{"formula": "body-centered tetragonal tin", "sg": "I4/mmm, #139", "xc": "RPBE", "remark": "doubtful: it includes the strain energy of another functional's geometry", "energy relative to the β-Sn phase [meV per atom]": 43.37}
{"formula": "La2RuAlO6", "sg": "P4/mmm, #123", "case": "5 GPa", "xc": "MACE-MPA-0 (machine-learned potential)", "mean atomic volume [Å^3/atom]": 11.6}
{"formula": "RuCoAl2", "sg": "P4/mmm, #123", "xc": "SevenNet-0 (machine-learned potential)", "mean atomic volume [Å^3/atom]": 12.7}
{"formula": "LaTiAl2O6", "sg": "P4/mmm, #123", "xc": "r2SCAN", "N(E) within ~0.2 eV of EF [states/eV per atom]": 0.137, "electron spin polarization in an energy window around EF [%]": 100, "largest local spin magnetic moment μ_spin [μB]": 1.044}
{"formula": "ScGe2SbTe5", "sg": "P3m1", "xc": "HSE06", "calculated bandgap [eV]": 0.64}
{"formula": "La438", "sg": "I4/mmm, #139", "case": "+2% isotropic strain within the (100) plane", "xc": "MACE-MPA-0 (machine-learned potential)", "elastic strain energy [meV per atom]": 3.479, "mean biaxial stress (tension positive) [GPa]": 2.029}
{"formula": "zeta-CrZn13", "xc": "SevenNet-l3i5 (machine-learned potential)", "mean atomic volume [Å^3/atom]": 14.9}
{"formula": "Cu2VN2Br", "sg": "P-6m2, #187", "xc": "PBEsol", "remark": "doubtful: it includes the strain energy of another functional's geometry", "formation enthalpy [eV per atom]": -0.05}
{"formula": "α-tantalum", "case": "+1% isotropic strain within the (001) plane", "xc": "r2SCAN", "calculated bandgap [eV]": 0.00, "experimental value": "unstrained Ta (Im-3m): band gap 0 eV (a metal, no gap)"}
{"formula": "Y3Ti3Al2C2", "sg": "P4mm", "xc": "r2SCAN", "N(E) within ~0.2 eV of EF [states/eV per atom]": 0.675}
{"formula": "BaCd2P2", "sg": "P-3m1", "case": "at 6 GPa", "xc": "PBEsol", "lattice constant a [Å]": 4.260, "lattice parameter c [Å]": 7.232, "volumetric mass density [g/cc]": 6.197, "mean NN distance [Å]": 2.683, "Ba-site bond length averaged over the 6 nearest neighbours [Å]": 3.098, "experimental value": "BaCd2P2 (P-3m1) at ambient pressure: a = 4.402 Å (powder, Guinier X-ray diffraction)"}
{"formula": "HfS2", "case": "sheet", "xc": "LDA", "E_vac − E_CBM [eV]": 5.41}
{"formula": "YSc3Ga3N7", "sg": "R3m, #160", "case": "with the lattice vectors of YSc3In3N7", "xc": "SCAN", "hole eff. mass (directional harmonic avg.) [mₑ]": 0.653}
{"formula": "ordered In0.2Ga0.2Al0.6P", "sg": "Imm2, #44", "xc": "PBEsol", "mean atomic volume [Å^3/atom]": 21.3}
{"formula": "SRO", "sg": "Imma, #74", "xc": "vdW-DF-C09", "N(E) within ~0.2 eV of EF [states/eV per atom]": 0.536, "electron spin polarization in an energy window around EF [%]": -18.47, "largest local spin magnetic moment μ_spin [μB]": 1.155, "experimental value": "SrRuO3 (Pnma): ordered moment 1.4 μB (for Ru, neutron powder diffraction)"}
{"formula": "h-MgO", "sg": "P63/mmc", "case": "at 12 GPa", "xc": "LDA", "remark": "without LO-TO splitting", "highest-frequency Γ mode without LO–TO splitting [cm⁻¹]": 619, "experimental value": "MgO (rocksalt, Fm-3m) at ambient pressure: highest zone-centre phonon 396 cm⁻¹ (single crystal, 300 K, infrared spectroscopic ellipsometry)"}
{"formula": "La3ScO6", "sg": "R3, #146", "case": "+1.6% isotropic strain within the (0001) plane", "xc": "TPSS", "calculated bandgap [eV]": 4.05}
{"formula": "ordered Ga0.75Al0.25P0.5As0.5", "sg": "Amm2, #38", "xc": "GW (G0W0@PBE)", "calculated direct band gap [eV]": 1.816}
{"formula": "ZrSi2N4", "sg": "R3m", "case": "on the lattice of GeSi2N4", "xc": "PBEsol", "static εr": 20.9}
{"formula": "CoNi", "sg": "P63/mmc", "xc": "BLYP", "mean atomic volume [Å^3/atom]": 11.2}
{"formula": "FeCoNi2", "sg": "Pmma, #51", "case": "+1.6% biaxial strain parallel to (001), zero out-of-plane strain", "xc": "MACE-MPA-0 (machine-learned potential)", "elastic strain energy [meV per atom]": 7.631, "mean biaxial stress (tension positive) [GPa]": 6.547}
{"formula": "GeSi5C6", "sg": "P3m1, #156", "case": "6 GPa", "xc": "PBE", "mean atomic volume [Å^3/atom]": 10.5}
{"formula": "TaMoS4", "sg": "P-6m2", "xc": "r²SCAN+D3(BJ)-ATM", "N(E) within ~0.2 eV of EF [states/eV per atom]": 0.373}
{"formula": "MnHgSSe", "sg": "P3m1, #156", "xc": "PBE", "magnetic moment per atom [μ_B/atom]": 1.25}